DFT-HSE06 run on FeIn8P7F48 [#1] finished: calculated lowest direct bandgap = 3.09 eV
DFT-HSE06 run on Ba2SiTe4 [#11] finished: calculated lowest direct bandgap = 1.83 eV, calculated Eg (with SOC) = 1.60 eV
r²SCANh run on CdIn4As4Se [R3m] finished: calculated lowest direct bandgap = 0.54 eV, ρ_calc = 5.57 g/cm³, signed distance to the hull of all other phases (positive above) = 8 meV atom⁻¹
HSEsol run on ordered Mg0.5Hg0.5SiAs2 [#82] finished: calculated lowest direct bandgap = 1.57 eV, ρ_calc = 5.22 g/cm³, signed distance to the hull of all other phases (positive above) = -2 meV atom⁻¹
DFT-HSE06 run on Cs2Zn3Te4 [Ibam] finished: calculated lowest direct bandgap = 2.67 eV, calculated Eg (with SOC) = 2.34 eV
DFT-HSE06 run on CdBeSi2As4 [#82] finished: calculated lowest direct bandgap = 1.84 eV, calculated Eg (with SOC) = 1.70 eV
DFT-HSE06 run on AgCSO3F3 (silver triflate) [#148] finished: calculated lowest direct bandgap = 5.45 eV, calculated Eg (with SOC) = 4.70 eV
r²SCAN+rVV10 run on Cu2Ga2Te3S [C2] finished: calculated lowest direct bandgap = 0.81 eV
DFT-HSE06 run on Mo5GdO8 [#14] finished: calculated lowest direct bandgap = 0.49 eV
DFT-HSE06 run on CdCu2SiTeSe3 [#8] finished: calculated lowest direct bandgap = 1.42 eV
DFT-HSE06 run on CdMg2TeSe2 [#156] finished: calculated lowest direct bandgap = 1.79 eV, calculated Eg (with SOC) = 1.49 eV
DFT-HSE06 run on GaZn2AgS4 [#121] finished: calculated lowest direct bandgap = 2.72 eV
DFT-HSE06 run on Sn2Rb2Te3 [#14] finished: calculated lowest direct bandgap = 1.87 eV, calculated Eg (with SOC) = 1.46 eV
DFT-HSE06 run on Sn2CaF6 [#2] finished: calculated lowest direct bandgap = 4.37 eV, calculated Eg (with SOC) = 4.28 eV
DFT-HSE06 run on Ba4FePaO8 [Cmmm] finished: calculated lowest direct bandgap = 3.45 eV
DFT-HSE06 run on Sr2MgWO6 [C2/m] finished: calculated lowest direct bandgap = 4.47 eV; vs observed: Sr2MgWO6 (I4/m): optical gap = 3.6 eV (at room temperature, from the onset of optical absorption)